{"formula": "AgO3Ta", "sg": "C2/m", "case": "-1.6% biaxial strain in the (010) plane", "xc": "rev-vdW-DF2", "theoretical VBM–CBM gap [eV]": 1.91}
{"formula": "TeZn", "sg": "P6_422", "case": "+6.75% shear strain between [0001] and [1-100]", "xc": "r²SCANh", "theoretical VBM–CBM gap [eV]": 1.51, "lab value": "unstrained TeZn (cubic, F-43m): band gap = 2.26 eV (300 K)"}
{"formula": "AsGaO4", "sg": "I-4", "case": "on the lattice of GaVO4", "xc": "BLYP", "theoretical VBM–CBM gap [eV]": 2.54}
{"formula": "hexagonal Ga2S3", "sg": "P61", "case": "+1% biaxial strain in the (11-20) plane", "xc": "HSE06", "theoretical VBM–CBM gap [eV]": 2.91, "lab value": "unstrained Ga2S3 (Cc): band gap = 3.2 eV"}
{"formula": "CrMnV4", "sg": "P4/mmm", "xc": "HSE06", "theoretical VBM–CBM gap [eV]": 0.00}
{"formula": "TaZnZr", "sg": "Cmme", "case": "on the lattice of MgZrTa", "xc": "HSE06", "theoretical VBM–CBM gap [eV]": 0.00}
{"formula": "ordered In0.25Ga0.25Al0.5Sb", "sg": "Cm", "xc": "LDA", "theoretical VBM–CBM gap [eV]": 0.22}
{"formula": "La6N4SO", "sg": "C2/m", "xc": "HSE06", "theoretical VBM–CBM gap [eV]": 0.00}
{"formula": "LaLuO6Sc2", "sg": "P3m1", "xc": "r2SCAN", "theoretical VBM–CBM gap [eV]": 3.90}
{"formula": "ordered Cs0.5Rb0.5LiSe", "sg": "P4mm", "case": "on the lattice of CsRbLi2S2", "xc": "DD-RSH-CAM", "theoretical VBM–CBM gap [eV]": 4.21}
{"formula": "TaMo5", "sg": "Cmmm", "xc": "HSE06", "theoretical VBM–CBM gap [eV]": 0.00}
{"formula": "BrCl2HRb4", "sg": "P2/m", "case": "-0.5% uniaxial strain along [100]", "xc": "vdW-DF3-opt1", "theoretical VBM–CBM gap [eV]": 3.51}
{"formula": "anti-K2NiF4-type Bi2Ca4O", "case": "+4.5% shear strain between [001] and [110]", "xc": "EV93", "theoretical VBM–CBM gap [eV]": 0.79}
{"formula": "CuS3Sn", "sg": "R-3", "xc": "HSE06+D3(BJ)", "theoretical VBM–CBM gap [eV]": 0.00}
{"formula": "GaAl2P3", "sg": "P3m1", "case": "-1.2% biaxial strain in the (0001) plane", "xc": "r2SCAN", "theoretical VBM–CBM gap [eV]": 1.76}
{"formula": "ordered AlP0.5As0.375Sb0.125", "sg": "P3m1", "case": "-0.75% uniaxial strain along [11-20]", "xc": "r²SCANh", "theoretical VBM–CBM gap [eV]": 1.02}
{"formula": "zinc blende SZn", "case": "-2% biaxial strain in the (110) plane", "xc": "GW (G0W0@HSE06)", "theoretical VBM–CBM gap [eV]": 3.90, "lab value": "unstrained SZn (β, zincblende, F-43m): band gap = 3.84 eV"}
{"formula": "AgLaMgSi2", "sg": "F222", "xc": "HISS+SOC", "theoretical VBM–CBM gap [eV]": 0.00}
{"formula": "CrMn3Ru4", "sg": "Im-3m", "xc": "WC", "theoretical VBM–CBM gap [eV]": 0.00}
{"formula": "AgAlSe2", "sg": "P3m1", "case": "+1.5% uniaxial strain along [1-100]", "xc": "TASK", "theoretical VBM–CBM gap [eV]": 2.34, "lab value": "unstrained AgAlSe2 (I-42d): band gap = 2.55 eV"}
{"formula": "MgYNi4", "sg": "F-43m", "xc": "HSEsol", "theoretical VBM–CBM gap [eV]": 0.00}
{"formula": "ordered Cd0.8Hg0.2Te", "sg": "R3m", "xc": "DD-RSH-CAM+SOC", "theoretical VBM–CBM gap [eV]": 0.90, "lab value": "Cd0.8Hg0.2Te (alloy, F-43m): band gap = 1.05 eV (300 K, optical transmission)"}
{"formula": "FeNiCu2", "sg": "P4mm", "xc": "r²SCAN+rVV10", "theoretical VBM–CBM gap [eV]": 0.00}
{"formula": "HfMgPtZn", "sg": "F-43m", "case": "+1.5% biaxial strain in the (001) plane, other dimensions held", "xc": "rSCAN", "theoretical VBM–CBM gap [eV]": 0.00}